Computed values

Q: What does r²SCAN+rVV10 give for CdS2O6F2 (space group R-3, #148)?
A: The density ρ is 3.29 g/cm3, the signed distance to the hull of all other phases (positive above) is -35 meV atom⁻¹ and the crystal binding energy relative to isolated atoms is 4.02 eV per atom.

Task: estimate the r2SCAN result for Co5Ni7 (space group Cmmm, #65).
Answer: shear modulus μ 105 GPa and tensile modulus 272 GPa

As measured, Ba2Cu2ThS5 (C2/m) has a band gap of 1.86 eV (single crystal, single-crystal optical measurement).
Task: estimate the HSE06 result for Ba2Cu2ThS5 (space group C2/m, #12).
Answer: calculated E_g^dir 1.76 eV and calculated band-gap energy (incl. SOC) 1.65 eV

Q: What does r²SCAN, against HSE06's band edges give for Ga-site Zn in CuBe2GaTe4 (space group I-42m, #121)?
A: The distance of the deepest charge transition level from the closer band edge is 0.04 eV and the acceptor transition level of the dopant relative to the valence-band maximum is 0.04 eV.

Task: estimate the r2SCAN result for a neutral Fe vacancy in Mn2Fe5Al (space group P4/mmm) (Fe-rich).
Answer: E_f 1.80 eV

Task: estimate the r²SCAN+rVV10 result for the (0001) facet of D88 Zr5Si3.
Answer: work function Φ 3.33 eV

Q: What does RPBE give for the (001) surface of ScMo (space group P4/nmm)?
A: The H adsorption energy (RPBE) is -0.618 eV.

Task: estimate the HSE06 result for BaSn3S4 (space group Pm, #6).
Answer: calculated band gap 1.26 eV